DFT results

* chalcopyrite CuInTe₂: r2SCAN+D4 longitudinal sound speed 3.65 km s⁻¹, transverse elastic wave velocity 1.91 km s⁻¹, T_Debye 203 K [expt.: longitudinal speed of sound = 3.516 km/s (polycrystal, 295 K, ultrasonic pulse-echo), transverse speed of sound = 1.85 km/s (at room temperature, by ultrasonic pulse-echo, on a polycrystal), Debye temperature = 191.4 K (T to 0 K limit)]
* rhombohedral Ni₃O₆Te (R3, no. 146): r2SCAN+U longitudinal sound speed 6.84 km s⁻¹, transverse elastic wave velocity 3.69 km s⁻¹, T_Debye 561 K
* hexagonal close-packed Tm: r2SCAN longitudinal sound speed 3.13 km s⁻¹, transverse elastic wave velocity 1.90 km s⁻¹, T_Debye 200 K [expt.: longitudinal speed of sound = 3.009 km/s (293 K), transverse speed of sound = 1.809 km/s (293 K), Debye temperature = 191 K (298 K, from elastic constants)]
* cubic CMgNi₃ (Pm3̄m, no. 221): OFR2 longitudinal sound speed 6.48 km s⁻¹, transverse elastic wave velocity 2.93 km s⁻¹, T_Debye 430 K [expt.: Debye temperature = 287 K (cubic antiperovskite, ceramic, calorimetric, specific heat at 8 T)]